First-principles data

With DFT (PBEsol), we obtain for orthorhombic WMoN₂ (100) (space group Imm2) (8.5 Å thick) a density of electronic states g(E) within roughly 0.2 eV on either side of the Fermi level of 0.565 states/eV per atom.

With DFT (PBEsol), we obtain for monoclinic MnRhP₄ (110) (space group P2/m) (9.7 Å thick) a work function of 5.00 eV.

Calculations on orthorhombic W₃Ge₂Si₄ (100) (space group Fmm2) (4.6 Å thick) with optB86b-vdW yield a density of electronic states g(E) within roughly 0.2 eV on either side of the Fermi level of 0.648 states/eV per atom.

Calculations on orthorhombic Pt₂GeSi (100) (space group Pmma) (7.4 Å thick) with rev-vdW-DF2 (remark: doubtful: it includes the strain energy of another functional's geometry) yield a specific surface energy of 0.91 J/m2.

Calculations on the (100) surface of YPt2Si2 (space group P4/nmm) (8.4 Å film) with DFT (PBEsol) yield a work function of 4.38 eV.

Calculations on rhombohedral RuNi (101̄0) (space group R3̄m) (4.5 Å thick) with DFT (r2SCAN) (remark: doubtful: it includes the strain energy of another functional's geometry) yield a specific surface energy of 2.72 J/m2.

Calculations on Li2ZrWO6 (space group R3) with DFT (PBEsol) yield a unit-cell edge length a of 5.165 angstrom and a lattice parameter c of 13.87 angstrom.

In experiments on GeSe (Pnma), the electron affinity is 4.27 eV (ionisation energy less the band gap). With rev-vdW-DF2, we obtain for a sheet of α-GeSe (space group Pnma) (2 layers) a CBM depth below vacuum of 3.70 eV.

Calculations on trigonal Ga₃AsSb₂ (112̄0) (space group P3m1) (6.3 Å thick) with DFT (PBE) yield a VBM depth below vacuum of 4.60 eV.

Calculations on a thin (001)-oriented layer of Si (approx. thickness 10 Å, In instead of the outermost Si) with optB88-vdW (remark: doubtful) yield a density of electronic states g(E) within roughly 0.2 eV on either side of the Fermi level of 0.413 states/eV per atom.

Calculations on a neutral vacant phosphorus site (site 2 of 2) in tetragonal In₄P₃As (space group I4̄2m) (32-atom host supercell, chemical potentials taken from the elemental phases) with DFT (r2SCAN) (remark: doubtful) yield a formation energy of 2.91 eV.

With r2SCAN+D3(BJ)-ATM, we obtain for nitrogen incorporated on the oxygen sublattice (next to 4 Y) in trigonal LaYO₃ (space group P3̄m1) (1 out of 18) a theoretical largest eigenvalue gap in the neighborhood of the Fermi level of 3.178 eV and a theoretical E_LUMO − E_HOMO of 0.962 eV.

Calculations on rhombohedral MgZn₃Sn₂Si₂O₁₂ (space group R3) with MACE-MPA-0+D3(BJ) (machine-learned potential) yield a second-order elastic constant C44 of 21.57 GPa, a max. Γ phonon freq. (computed cell) of 723.2 cm⁻¹, an energy of mixing ΔE_mix (reference states: Zn₂SnSiO₆ and Mg₂SnSiO₆, both in space group R3) of -2.087 meV atom⁻¹, a ν (Hill average) of 0.361, a longitudinal acoustic velocity (polycrystalline average) of 6.141 km/s and a transverse elastic wave velocity in the polycrystal of 2.865 km/s.

Calculations on B2 ScAg (110) (9.6 Å thick) with PET-OMat-S (machine-learned potential) yield a specific surface energy of 1.02 J/m2.

With SCAN, we obtain for a neutral vacant germanium site in rutile GeO₂ (space group P4₂/mnm) (24-atom supercell at -2% (001) epitaxial strain) a net spin magnetisation per cell of 4 μB and a maximum spin magnetic moment on a single atom of 0.528 μB.

Calculations on rhombohedral Zn₃S₂Se (112̄0) (space group R3m) (7.7 Å thick) with CHGNet 0.3.0 (machine-learned potential) yield a specific surface energy of 0.31 J/m2.